{"compound": "Ga3Si2HSe3", "space_group": "P-3m1, #164", "method": "r²SCAN+D4", "heat of formation [eV atom⁻¹]": -0.44}
{"compound": "PbInI5", "space_group": "P4/n, #85", "method": "r²SCAN+rVV10", "net magnetization [μB/atom]": 0.00}
{"compound": "Nb2MoAu2", "space_group": "I4/mmm, #139", "method": "r²SCAN", "calculated band-gap energy [eV]": 0.00}
{"compound": "cubic CsSnCl3", "method": "r²SCAN+rVV10", "conduction-band effective mass [m_0]": 0.33}
{"compound": "LaO2H", "space_group": "P213", "method": "a learned potential, Reuss's bound at 300 K, on a structure that the potential relaxed and DFT didn't", "K_R (300 K, MLIP) [GPa]": 104.8}
{"compound": "KTb2CuS4", "space_group": "Cmcm, #63", "measured": "volume = 22.82 Å³/atom (diffraction)", "method": "r²SCAN", "V/N [Å3/atom]": 22.9}
{"compound": "CaAgI3", "space_group": "R-3c, #167", "method": "HSE06", "calculated smallest direct gap [eV]": 4.15}
{"compound": "Rb2AuSb", "space_group": "Cmcm, #63", "method": "r²SCAN+rVV10", "conduction-band density of states effective mass [m_0]": 0.44, "minimum directional electron effective mass [m_0]": 0.26, "effective electron mass m_n* in the direction of largest mass [m_0]": 0.66, "CB to CB+1 separation ΔE at the CBM k-point [eV]": 0.43, "valence-band DOS effective mass [m_0]": 2.83, "effective hole mass m_h* along the direction of smallest mass [m_0]": 1.45}
{"compound": "Ca5Pt3Au2As5", "space_group": "P-6m2, #187", "method": "r²SCAN+rVV10", "current spin polarization P (majority minus minority) [%]": 0.0, "rms Fermi velocity [10⁵ m/s]": 5.49, "lowest Drude plasma frequency in any crystal direction [eV]": 1.27, "product of bulk resistivity and electron mean free path [10⁻¹⁶ Ω m²]": 20.5, "product of bulk resistivity and mean free path along the most favourable axis [10⁻¹⁶ Ω m²]": 15.4, "resistivity–mean free path product along the least favorable axis [10⁻¹⁶ Ω m²]": 58.9}
{"compound": "MgNiPdSn", "space_group": "F-43m, #216", "method": "PBEsol", "logarithmic average phonon frequency ω_log [meV]": 10.2, "intrinsic London penetration depth [nm]": 35, "ξ_0 (clean limit) [nm]": 2489, "λ⟨ω²⟩ [meV²]": 71}
{"compound": "Sr3W2O9", "space_group": "C2/c, #15", "method": "r²SCAN", "ε_elec from r2SCAN": 4.30}
{"compound": "ordered Mg0.5Zn0.5MoO4", "space_group": "C2/m, #12", "method": "r²SCAN", "heat of formation [eV atom⁻¹]": -2.23}
{"compound": "PtSnS", "space_group": "P213, #198", "method": "HSE06", "calculated smallest direct gap [eV]": 1.48}
{"compound": "KMo2TcTe3", "space_group": "P21/m, #11", "method": "r²SCAN+rVV10", "remark": "the magnetic order is undecided", "net magnetization [μB/atom]": 0.03}
{"compound": "CaSb2S4", "space_group": "R-3m, #166", "method": "r²SCAN+rVV10", "heat of formation [eV atom⁻¹]": -0.85}
{"compound": "Ca2Pd", "space_group": "Fm-3m, #225", "method": "anisotropic Eliashberg theory in PBEsol", "anisotropic Eliashberg T_c [K]": 0.0}